KRbLaBiSe4 in P2/m
functional: PET-OMat-S (machine-learned potential)
volume: 33.2 Å³/atom

PbLaS2F in P4/nmm
functional: PET-MAD-S 1.6 (machine-learned potential)
volume: 24.3 Å³/atom

L12 MnNi3, uniaxial strain ∥ [001]: -1%
functional: HSE06 hybrid DFT
volume: 11.6 Å³/atom
experimental value: unstrained MnNi3 (Pm-3m): volume = 11.60 Å³/atom (diffraction)

gallium monoxide in Imm2
functional: DFT-LDA
volume: 14.9 Å³/atom

Ca5B3O9F in Cm
functional: r2SCAN meta-GGA
volume: 12.6 Å³/atom
experimental value: volume = 12.59 Å³/atom (diffraction)

BaHgAsH in P4/nmm, -0.5% biaxial strain in the (001) plane
functional: DFT (PBEsol)
volume: 21.6 Å³/atom

NaAgC2 in P4/mmm
functional: DFT-LDA
volume: 16.8 Å³/atom

CdI2-type SiS2 in P-3m1, +3% biaxial strain in the (0001) plane
functional: DFT-LDA
volume: 18.2 Å³/atom
experimental value: unstrained SiS2 (I-42d): volume = 21.34 Å³/atom (diffraction)

K2PbBr4 in C2/m
functional: optPBE-vdW
remark: doubtful: it relaxed to a cell whose proportions differ from the given one's by over 8%
volume: 36.1 Å³/atom

Ga3Al2P4Bi in R3m
functional: r2SCAN meta-GGA
volume: 22.4 Å³/atom

HfMnAu4 in P4/mmm, at a pressure of 8 GPa
functional: HSE12s
volume: 17.1 Å³/atom

MgIn2SiO6 in R-3
functional: SCAN+rVV10
volume: 10.1 Å³/atom

magnesium metasilicate post-perovskite, uniaxial strain ∥ [010]: -2%
functional: rigid-ion Morse (force field)
volume: 8.6 Å³/atom
experimental value: unstrained MgSiO3 (Pbca): volume = 10.41 Å³/atom (diffraction)

cupric oxide in P3m1
functional: PET-MAD-S 1.6 (machine-learned potential)
volume: 11.2 Å³/atom
experimental value: CuO (C2/c): volume = 10.13 Å³/atom (diffraction)

MgHgSn2As4 in I-4
functional: r2SCAN meta-GGA
volume: 28.0 Å³/atom

SnSi3CGe3 in Pmm2
functional: r2SCAN meta-GGA
volume: 19.7 Å³/atom